1. PbSnI4 [R-3m], Sb substituting for Sn, 1 in 4: PBE+D3(BJ) unit-cell parameter a 4.556 Å, c 41.36 Å, average distance from the dopant site to its 6 nearest neighbors 3.136 Å, per-atom volume change ΔV/V0 0.436 %
2. Al3GaP2Sb2 [#160]: PBE unit-cell parameter a 4.151 Å, c 40.80 Å, mass density 3.732 g/cm^3, average nearest-neighbor distance 2.483 Å, shortest interatomic distance 2.381 Å
3. Li3Ag [P63/mmc], Pd substituting for Ag, 25% Pd: PBEsol unit-cell parameter a 5.658 Å, c 4.566 Å, average distance from the dopant site to its 12 nearest neighbors 2.772 Å, per-atom volume change ΔV/V0 -3.140 %
4. Pd2As [P31m], P substituting for As (site 1 of 2), 1 in 9: r²SCAN unit-cell parameter a 6.648 Å, c 3.660 Å, average distance from the dopant site to its 9 nearest neighbors 2.603 Å, per-atom volume change ΔV/V0 -0.636 %
5. GeSb2Se2Te2 [#160], Ge-site Bi (BiGe), 1 in 4: rev-vdW-DF2 unit-cell parameter a 4.194 Å, c 39.84 Å, average distance from the dopant site to its 3 nearest neighbors 2.877 Å, per-atom volume change ΔV/V0 2.224 %
6. AuCoGeSi [#31]: PBEsol unit-cell parameter a 3.570 Å, b lattice parameter 5.483 Å, c 5.980 Å, mass density 10.12 g/cm^3, average nearest-neighbor distance 2.372 Å, shortest interatomic distance 2.365 Å
7. Al5GaAs4Sb2 [#1]: PBEsol unit-cell parameter a 4.131 Å, b lattice parameter 7.150 Å, c 10.92 Å
8. TaP4 [#123]: PBEsol unit-cell parameter a 5.060 Å, c 3.183 Å, mass density 6.210 g/cm^3, average nearest-neighbor distance 2.293 Å, shortest interatomic distance 2.227 Å
9. ordered Sn0.2Si0.8C [#156], Si-site Ga (GaSi) (site 3 of 4), 25% Ga: r²SCAN unit-cell parameter a 3.191 Å, c 13.41 Å
10. Hg5CdS5Se [#156], S-site P (PS) (site 3 of 5), 1 in 15: PBEsol unit-cell parameter a 4.178 Å, c 20.59 Å, average distance from the dopant site to its 4 nearest neighbors 2.445 Å, per-atom volume change ΔV/V0 -0.147 %
11. C49-TiSi2: PBE unit-cell parameter a 3.547 Å, b lattice parameter 13.56 Å, c 3.579 Å [expt.: TiSi2 (Cmcm): a = 3.55, b = 13.49, c = 3.55 Å (film, X-ray diffraction, on the paper's own axes)]
12. ordered Mg0.5Cd0.5Te [#160], Mg-site Zn (ZnMg), under -2% of biaxial strain in the (0001) plane ({111} on the underlying cubic axes), 1 in 7: PBEsol unit-cell parameter a 4.487 Å, c 22.55 Å, average distance from the dopant site to its 4 nearest neighbors 2.637 Å, per-atom volume change ΔV/V0 -0.790 %
13. WMo3S5Se3 [Pm], As substituting for S (site 3 of 5), 1 in 10: r²SCAN+D3(BJ) unit-cell parameter a 5.603 Å, b lattice parameter 3.239 Å, c 12.49 Å, average distance from the dopant site to its 3 nearest neighbors 2.530 Å, per-atom volume change ΔV/V0 -0.189 %
14. LiSbSe2, 2D sheet, under +1% of biaxial strain in its plane: PBEsol unit-cell parameter a 4.018 Å, z_max − z_min of the atomic positions 8.635 Å
15. NaLiNb2O6 [R3], N substituting for O (3-fold site), 1 in 24: PBEsol unit-cell parameter a 5.350 Å, c 13.84 Å, average distance from the dopant site to its 3 nearest neighbors 2.125 Å, per-atom volume change ΔV/V0 0.783 %
16. Pt2CoFe [#47]: PBEsol unit-cell parameter a 2.674 Å, b lattice parameter 3.685 Å, c 5.355 Å, mass density 15.89 g/cm^3, average nearest-neighbor distance 2.637 Å, shortest interatomic distance 2.634 Å
17. Zn2Hg3MgO6 [#156]: rVV10 unit-cell parameter a 3.402 Å, c 17.95 Å
18. VCoNiSi3 [R3m], Ru substituting for Co, 14.3% Ru: PBEsol unit-cell parameter a 3.793 Å, c 18.90 Å, average distance from the dopant site to its 8 nearest neighbors 2.401 Å, per-atom volume change ΔV/V0 1.496 %
19. HfSn [R-3m]: PBEsol unit-cell parameter a 3.191 Å, c 14.69 Å, mass density 11.43 g/cm^3, average nearest-neighbor distance 3.064 Å, shortest interatomic distance 3.064 Å
20. MoTaSe4 [#8]: PBE+D3(BJ) unit-cell parameter a 12.55 Å, b lattice parameter 3.358 Å, c 5.830 Å, mass density 8.107 g/cm^3, average nearest-neighbor distance 2.552 Å, cell angle beta (conventional cell) 98.89 °
21. ordered Ge1.5Si1.5N4 [#159], Si-site Sb (SbSi), 1 in 6: PBE unit-cell parameter a 8.220 Å, c 5.851 Å, average distance from the dopant site to its 4 nearest neighbors 2.062 Å, per-atom volume change ΔV/V0 4.675 %
22. double perovskite MoZnBa2O6: PBE unit-cell parameter a 8.193 Å, mass density 6.425 g/cm^3, average nearest-neighbor distance 2.153 Å, shortest interatomic distance 1.939 Å [expt.: a = 8.103 Å]
23. MoTiN [#109]: PBEsol unit-cell parameter a 4.190 Å, c 8.080 Å, mass density 7.389 g/cm^3, average nearest-neighbor distance 2.039 Å, shortest interatomic distance 2.030 Å
24. Sr2CuO4 [I4/mmm], N substituting for O (next to 1 Cu), 1 in 20: PBE unit-cell parameter a 3.922 Å, c 12.33 Å, mean distance between the dopant and the closest atom 1.838 Å, per-atom volume change ΔV/V0 1.067 %